Crystal & Symmetry & Functional & Result & experimental value \\
\hline
SrSc2S4 & No. 62 & r2SCAN meta-GGA & volume per atom 22 Å^3/atom & volume 21.44 Å³/atom (diffraction) \\
RbTaO2(OH)2 & No. 157 & r2SCAN, static, by perturbation theory & zero-frequency second-order non-linear optical coefficient d of the powder 4.78 pm/V; directional maximum of static d_SHG for like polarizations 9.35 pm/V & - \\
Tl3MoH5TeO9 & No. 1 & r2SCAN, of the electrons alone, at long wavelengths & n 1.974; n_max − n_min 0.062 & - \\
ZnP5S3 & P-1 & HSE06 hybrid DFT & computed minimum direct band gap 1.49 eV & - \\
D019 Fe3Ge & - & DFT (PBEsol) & mean current spin polarization ⟨P⟩ (e-ph scattering only) 55 %; largest phonon-limited transport spin polarisation along any direction 65 %; magnitude of the average transport spin polarization (electron–phonon scattering only) 55 %; minimum eigenvalue of the electron-phonon resistivity tensor ρ_e-ph at 300 K 10.98 micro-ohm cm & - \\
BaCu2P2 & No. 139 & r2SCAN+rVV10, for the best-conducting or the mean polarisation & lowest plasmon excitation energy (polarization-averaged or polarized along the best-conducting direction) 1.73 eV & - \\
ZnIBr & No. 59 & r2SCAN+D4, averaged at 300 K & ⟨m_h*⟩ 1.00 m_e & - \\
Rb2Pd2TlBi & No. 6 & r2SCAN meta-GGA & electrical resistivity due to phonon scattering at 300 K in the direction of highest conductivity, calculated with r²SCAN 38.85 micro-ohm cm; resistivity ratio of the least conductive to the most conductive direction at the r2SCAN level 18.53; phonon-limited resistivity at 77 K from the Ziman formula (r2SCAN) 18.21 micro-ohm cm; r2SCAN relative temperature coefficient of the electron-phonon resistivity, d(ln ρ)/dT, at 300 K 0.338 % per K; electron transport lifetime τ_tr at 300 K (Drude model, r2SCAN) 14.7 fs; intraband plasma energy at the r2SCAN level 2.07 eV & - \\
MgIn2Se4 & R-3m & r2SCAN meta-GGA & r2SCAN-calculated ε_inf 6.33 & - \\
HfBF & No. 164 & r2SCAN+rVV10 & computed bandgap 0.0 eV & - \\
Cs2YF5 & P4/mmm & HSE06 hybrid DFT & computed minimum direct band gap 8.21 eV & - \\
yttrium sulfide fluoride (YSF) & No. 194 & HSE06 hybrid DFT & computed bandgap 3.6 eV & - \\
Al9Si & No. 83 & r2SCAN meta-GGA & ρ 2.87 g/cm3; signed distance to the hull of all other phases (positive above) 60 meV/atom; E_coh 3.64 eV atom⁻¹; density of states at the Fermi level 0.37 per eV per atom & - \\
LiBeSb & P63mc & r2SCAN meta-GGA & computed minimum direct band gap 1.49 eV & - \\
Ca2C6P & P-3m1 & r2SCAN+rVV10, from the optical spectrum & Drude plasma energy ħω_p 4.14 eV & - \\
CdAsS3 & No. 12 & r2SCAN+rVV10 & ρ 4.09 g/cm3; signed distance to the hull of all other phases (positive above) 63 meV/atom; E_coh 3.05 eV atom⁻¹ & - \\
ordered Cs0.2Li0.8Cl & No. 26 & HSE06 hybrid DFT & computed bandgap 6.8 eV & - \\
CoNiP & P4/nmm & r2SCAN meta-GGA & volume per atom 11 Å^3/atom & - \\
PaH2 & No. 166 & r2SCAN meta-GGA & maximum on-site magnetic moment 0.71 μB; spontaneous magnetization 0.36 T; absolute DOS spin polarization at E_F 61 %; energy of the lowest non-ferromagnetic order relative to the ferromagnetic state 12.5 meV per magnetic atom & - \\
Sr2ZnO2Cl2 & No. 139 & r2SCAN+rVV10 & ρ 4.60 g/cm3; signed distance to the hull of all other phases (positive above) -1 meV/atom; E_coh 4.62 eV atom⁻¹ & - \\
KNiHg8 & No. 225 & r2SCAN meta-GGA & volume per atom 28 Å^3/atom & - \\
CaTi3S6 & No. 162 & r2SCAN meta-GGA & ρ 2.96 g/cm3; signed distance to the hull of all other phases (positive above) 10 meV/atom; E_coh 5.13 eV atom⁻¹; density of states at the Fermi level 0.39 per eV per atom & - \\
Tl4SeCl2 & No. 122 & r2SCAN+rVV10 & ρ 7.64 g/cm3; signed distance to the hull of all other phases (positive above) 34 meV/atom; E_coh 2.95 eV atom⁻¹ & - \\
MgHgPO4 & P-1 & r2SCAN+rVV10 & ρ 5.76 g/cm3; signed distance to the hull of all other phases (positive above) 26 meV/atom; E_coh 4.77 eV atom⁻¹ & - \\